crystal, space group, system, theory, remark, volume [Å³ per atom], expt.
ordered SrMg₀.₂₅Zn₀.₇₅, I4₁/amd, -, r²SCAN, -, 30.9, -
Zn₆S₂Te₃Se, P1, at 4 gigapascals, HSE, -, 23.2, -
LiBaAgHfS₄, P4̄2c, -, MS1, -, 24.8, -
Ba2ZnSeO6, Fm-3m, -, vdW-DF3-opt2, -, 12.9, -
HfRhGa, Pnma, -, GGA-PBEsol, -, 16.3, -
MnNiCd₆, I4/mmm, at 12 gigapascals, GGA-PBEsol, -, 16.0, -
germanium selenide, F4̄3m, at 2 gigapascals, DFT-LDA, -, 27.8, GeSe (Pnma) at ambient pressure: volume 22.91 Å³/atom (diffraction)
Mo₄W₅, C2/m, -3% isotropic strain within the (001) plane, PET-MAD-S 1.6 (machine-learned potential), -, 15.3, -
BiSb₅Te₉, P3m1, -, PET-OMAD-S+D3(BJ) (machine-learned potential), -, 29.9, -
Y₆FeBi₂, P6̄2m, -, AM05, -, 27.0, -
Ti₆CoPd, Pm3̄, -, HSE12s, -, 15.2, -
MAX-phase Zr₂InN, -, uniaxial strain ∥ [0001]: -0.5%, HISS, -, 17.2, -
ordered Zr₀.₅Ti₀.₅O₂, Pmmm, uniaxial strain ∥ [010]: -2.4%, SevenNet-l3i5 (machine-learned potential), -, 11.9, -
Fe5Co2Pt, R3m, -, MACE-MPA-0 (machine-learned potential), -, 12.4, -
LaAlTiO₅, C2/c, +3% isotropic strain within the (001) plane, HSE, -, 13.0, -
molybdenum diarsenide, Cmc2₁, -, PET-OMat-S (machine-learned potential), -, 17.2, MoAs2 (C2): volume 16.77 Å³/atom (diffraction)
Cs₃Au₂I, P4/mmm, -, GGA-PBEsol, -, 39.5, -
TiFeSb, P63mc, -, GGA-PBEsol, -, 16.1, -
skippenite (Bi₂Se₂Te), R3̄m, +3% isotropic strain within the (112̄0) plane, GFN1-xTB (tight binding), -, 28.4, unstrained Bi2Se2Te (R-3m): volume 29.43 Å³/atom (diffraction)
Lu₂AlNbO₇, Cm, -0.8% isotropic strain within the (001) plane, LAK, -, 14.4, -
Sn₂Cd₃Te₅, R3̄m, -, PET-OMat-S (machine-learned potential), -, 30.4, -
Hf₃VS₂Se₆, P3m1, -, rev-vdW-DF2, -, 22.9, -
MnCoGe, P6₃/mmc, uniaxial strain ∥ [112̄0]: -1.5%, r²SCAN, doubtful, 12.7, -
Hf₃Ga₂, P4/mbm, +2% isotropic strain within the (001) plane, mBEEF, -, 18.7, -